DFT results

With GGA-PBEsol, we obtain for Na6CTe (space group P-6m2) a V/N of 24.9 Å³/atom.

With GGA-PBE, we obtain for orthorhombic Ag6SnSb (silver tin antimonide) (space group Pmm2) a V/N of 19.6 Å³/atom.

Calculations on rhombohedral SnSb2Te4 (space group R-3m) with HSE yield a calculated band gap of 0.29 eV.

With WC, we obtain for tetragonal PtNiSi (platinum nickel silicide) (space group I-4m2) (remark: doubtful: it includes the strain energy of another functional's geometry) a ΔHf of -0.61 eV per atom.

With PET-OMAD-S+D3(BJ) (machine-learned potential), we obtain for YSeH (space group P-6m2) (-1.2% uniaxial strain along [11-20]) (remark: without LO-TO splitting) a top zone-centre optical mode of 1189 1/cm.

Calculations on tetragonal AuGaTe2 (gold gallium telluride) (space group I41/amd) with GGA-PBEsol (remark: doubtful: it includes the strain energy of another functional's geometry) yield an energy relative to the P4/nmm ordering of -5.019 meV per atom.

With GGA-PBEsol, we obtain for hexagonal SiO2 (space group P6522) (uniaxial strain ε = +1.5% along [0001]) a strain energy of 1.038 meV per atom and a σ (uniaxial, tension positive) of 1.330 GPa.

Calculations on hexagonal ZrMoN2 (zirconium molybdenum nitride) (space group P-6m2) with r²SCAN yield a ΔHf of -1.08 eV per atom.

With CHGNet 0.3.0 (machine-learned potential), we obtain for orthorhombic Ta2NbSi6 (tantalum niobium silicide) (space group C222) (under biaxial strain of -1.5% in the (001) plane) a V/N of 14.5 Å³/atom.

With DFT-LDA, we obtain for rhombohedral Nb4ZrN5 (niobium zirconium nitride) (space group R-3m) a V/N of 10.6 Å³/atom.

Calculations on InGaPAs (space group Pmm2) (+1.2% uniaxial strain along [010]) with GGA-PBE yield a largest As–ligand distance in the first coordination shell of 2.635 angstrom and an average strain perpendicular to the loading direction of -0.281 %.

With GGA-PBEsol, we obtain for Ni2Ge (space group P63/mmc) (at 6 GPa) a V/N of 11.1 Å³/atom.

Calculations on L12 Fe3Pd (pressure 3 GPa, Pm-3m symmetry before optimization) with LAK yield a DOS near EF (about ±0.2 eV) of 0.872 states/eV per atom, an average Fermi velocity of 3.134 10⁵ m/s, a spin polarization P close to the Fermi level of -72.83 % and a largest local spin magnetic moment μ_spin of 3.060 Bohr magnetons.

Calculations on hexagonal ordered Pt2Ge1.5Si1.5 (space group P-6m2) with SevenNet-l3i5 (machine-learned potential) yield a V/N of 17.2 Å³/atom.

With GGA-PBEsol, we obtain for L12 Fe3Pt a magnetization M of 2.09 μ_B/atom. Experiment gives Fe3Pt (Pm-3m) a saturation moment per atom of 2.15 μB.

Calculations on tetragonal ordered AlAs0.5P0.5 (space group P-4m2) (uniaxial strain ε = +3% along [001]) with PBE0@PBE yield a calculated band gap of 2.38 eV.

With GGA-PBE, we obtain for Sc2InAlN4 (space group Pmmm) (remark: doubtful: it includes the strain energy of another functional's geometry) a ΔHf of -1.06 eV per atom.

With PW91, we obtain for orthorhombic HFeSe2 (space group Pnnm) a calculated band gap of 0.00 eV.

Calculations on a sheet of LaYGeI2 (+0.75% biaxial strain in its plane) with PW91+SOC yield an electron effective mass of 0.27 m₀.

With optB88-vdW, we obtain for cubic BaTiO3 a V/N of 13.1 Å³/atom. Measurements on BaTiO3 (Pm-3m) find a volume of 12.89 Å³/atom (diffraction).

With rSCAN, we obtain for hexagonal NbWV2S8 (niobium tungsten vanadium sulfide) (space group P-6m2) (ferromagnetic (0001) sheets with alternating magnetization) a DOS near EF (about ±0.4 eV) of 0.271 states/eV per atom and a largest local spin magnetic moment μ_spin of 0.994 Bohr magnetons.

With r²SCAN+SOC, we obtain for trigonal ordered Ga0.75Al0.25N (space group P3m1) a ΔHf of -0.89 eV per atom.

Calculations on tetragonal NaMnVF6 (sodium manganese vanadium fluoride) (space group P42nm) (under biaxial strain of +1% in the (001) plane) with GGA-PBEsol yield a calculated band gap of 0.00 eV.

Calculations on cubic VN with GGA-PBE yield a DOS near EF (about ±0.2 eV) of 0.874 states/eV per atom, an average Fermi velocity of 4.254 10⁵ m/s, a G_VRH of 158.0 GPa, a Young's modulus (Voigt–Reuss–Hill average) of 406.2 GPa, a single-crystal elastic constant C11 of 617.3 GPa and a single-crystal elastic constant C12 of 165.0 GPa. When it is measured, the shear modulus is 142 GPa (NaCl type) and the Young's modulus is 380 GPa (cubic, 298 K). When VN (Fm-3m) is measured, the C11 is 533 GPa (film, line-focus acoustic microscopy) and the C12 is 135 GPa (film, line-focus acoustic microscopy).